When ZrSSe in Pnma, #62 is calculated with r²SCAN, the bulk modulus is 78 GPa.

When TaPtCuZn in F-43m, #216 is calculated with GAM, the V/N is 15.1 Å3/atom.

When ScZrNi4Al2 in P-6m2, #187 is calculated with PBEsol (remark: without LO-TO splitting), the highest phonon wavenumber at q = 0 (without LO–TO splitting) is 357 cm^-1.

We ran PBEsol on Nb2Pd3 in Immm (+1.5% uniaxial strain along [010]) and found that its electronic density of states near the Fermi level (within about 0.2 eV) is 0.711 states/eV per atom, its E(ε) − E(0) is 1.959 meV/atom and its axial stress under uniaxial loading (tensile positive) is 2.648 GPa.

When PbSi6C7 in R3m, #160 is calculated with PET-OMAD-S (machine-learned potential), the polycrystalline shear modulus in the Voigt-Reuss-Hill approximation is 137.8 GPa, the Young's modulus (Voigt–Reuss–Hill average) is 333.5 GPa, the elastic constant C11 is 402.7 GPa, the elastic constant C12 is 106.3 GPa, the elastic constant C13 is 60.87 GPa and the elastic constant C33 is 460.8 GPa.

We ran MACE-MPA-0 (machine-learned potential) on Ca2ZnAl3 in R-3m, #166 and found that its heat of formation is -0.34 eV per atom.

We ran HSE06 on scheelite scandium vanadate and found that its computed VBM–CBM gap is 3.98 eV. When ScVO4 (I41/amd) is measured, the optical gap is 3.49 eV (77 K, lowest band of the luminescence excitation spectrum).

We ran r²SCAN on ordered CaTiSn0.5Si0.5O5 in C2, #5 (under biaxial strain of +2.25% in the (010) plane, other dimensions fixed) and found that its E(ε) − E(0) is 9.453 meV/atom and its mean biaxial stress (tension positive) is 5.165 GPa.